{"compound": "AlNbO4", "space_group": "P-4m2", "method": "MACE-MPA-0 (machine-learned potential)", "elastic constant C11 [GPa]": 332.0, "elastic constant C12 [GPa]": 256.9, "elastic constant C13 [GPa]": 78.19, "elastic constant C33 [GPa]": 265.2, "elastic constant C44 [GPa]": -425.4}
{"compound": "trigonal ZrPtSe₄", "space_group": "P-3m1, #164", "method": "r2SCAN meta-GGA", "calculated band gap [eV]": 0.0}
{"compound": "tetragonal Pb₂ZrTiO₆", "space_group": "I4/m, #87", "method": "WC", "calculated smallest direct gap [eV]": 2.261}
{"compound": "In4Al2P5Sb", "space_group": "Pm", "system": "-4.5% uniaxial strain along [001]", "method": "GGA-PBEsol", "electron effective mass [m_e]": 0.11}
{"compound": "rhombohedral Zn₂SnGeO₆", "space_group": "R3, #146", "method": "rigid-ion Morse (force field)", "volume [Å³/atom]": 10}
{"compound": "hexagonal MnCoGe", "space_group": "P6₃/mmc, #194", "experiment": "net moment = 0.927 μB/atom", "method": "r2SCAN meta-GGA", "magnetic moment [μB/atom]": 1.4}
{"compound": "tetragonal Fe₂PdNi", "space_group": "P4/mmm, #123", "system": "+1.5% equibiaxial strain in (001)", "method": "GGA-PBEsol", "strain normal to the (001) plane [%]": -1.465}
{"compound": "tetragonal LuTaO₄", "space_group": "P-4m2, #115", "method": "r2SCAN meta-GGA", "hole mass (harmonic mean over directions) [m_e]": 1.488}
{"compound": "tetragonal BaTiO₃", "system": "+1.5% equibiaxial strain in (100)", "method": "GGA-PBEsol", "remark": "doubtful", "hole mass (harmonic mean over directions) [m_e]": 1.200}
{"compound": "NiO₈Cl₂", "system": "isolated sheet", "method": "HSEsol", "ionization potential [eV]": 10.0}
{"compound": "trigonal ordered CdSe₀.₅Te₀.₅", "space_group": "P3m1, #156", "system": "-1.5% equibiaxial strain in (0001)", "method": "r2SCAN meta-GGA", "volume [Å³/atom]": 31}
{"compound": "hexagonal TiGeC₂", "space_group": "P6₃mc, #186", "method": "DFT-LDA", "hole mass (harmonic mean over directions) [m_e]": 1.476}
{"compound": "tetragonal AlNbCo₆", "space_group": "P4/mmm, #123", "method": "DFT-LDA", "density [g/cm³]": 9.085, "mean distance to the nearest neighbour [Å]": 2.448, "lattice constant a [Å]": 3.543, "lattice constant c [Å]": 6.895, "mean distance from the Al site to its 12 nearest neighbours [Å]": 2.454}
{"compound": "TiO₂ (anatase)", "experiment": "volume = 11.17 Å³/atom (diffraction)", "method": "GFN1-xTB (tight binding)", "volume [Å³/atom]": 10}
{"compound": "orthorhombic CaS₃", "space_group": "Pmm2, #25", "system": "P = 0.5 GPa", "method": "GGA-PBEsol", "remark": "doubtful: the k-mesh, or the interpolation on it, may be too coarse", "volume [Å³/atom]": 21}
{"compound": "trigonal GaAl₂", "space_group": "P-3m1, #164", "system": "+1.2% equibiaxial strain in (0001)", "method": "DFT-LDA", "remark": "without LO-TO splitting", "highest zone-center phonon [cm-1]": 279}
{"compound": "CdSeMoO₆", "system": "isolated sheet", "method": "HSE06@PBE", "electron affinity [eV]": 4.6}
{"compound": "wurtzite CuI", "system": "[0001] axis strained uniaxially by +1%", "experiment": "unstrained CuI (γ, zincblende, F-43m): band gap = 3.12 eV (0 K, direct)", "method": "PBEsol0", "calculated smallest direct gap [eV]": 2.432}
{"compound": "orthorhombic Ga₂AlB₃P₆", "space_group": "Amm2, #38", "method": "PBE+D3(BJ)", "density [g/cm³]": 2.687, "mean distance to the nearest neighbour [Å]": 2.086, "lattice constant a [Å]": 7.000, "lattice constant b [Å]": 3.615, "lattice constant c [Å]": 18.79, "mean distance from the P site to its 3 nearest neighbours [Å]": 2.087}
{"compound": "CuFeSeTe", "space_group": "Pmm2", "system": "+0.8% biaxial strain in the (001) plane", "method": "rev-vdW-DF2", "longest distance from Se to its first shell of neighbours [Å]": 2.427, "strain normal to the (001) plane [%]": -0.707}
{"compound": "tetragonal Bi₂OTe₂", "space_group": "P4/nmm, #129", "method": "rev-vdW-DF2", "volume [Å³/atom]": 28}
{"compound": "cubic InBSF₄", "space_group": "F-43m, #216", "method": "GGA-PBE", "remark": "doubtful", "density of states within about 0.2 eV of the Fermi level [states/eV per atom]": 0.071}
{"compound": "ε-ZrH₂", "system": "P = 4 GPa", "experiment": "ZrH2 (I4/mmm) at ambient pressure: a = 3.495, c = 4.463 Å (diffraction), density = 5.61 g/cm³ (298 K)", "method": "GGA-PBEsol", "lattice constant a [Å]": 3.502, "lattice constant c [Å]": 4.247, "density [g/cm³]": 5.945, "mean distance to the nearest neighbour [Å]": 2.048, "shortest distance from Zr to its first shell of neighbours [Å]": 2.048, "longest distance from Zr to its first shell of neighbours [Å]": 2.048}
{"compound": "monoclinic ordered Ga₀.₅Al₀.₅", "space_group": "C2/m, #12", "method": "MACE-MPA-0 (machine-learned potential)", "volume [Å³/atom]": 17}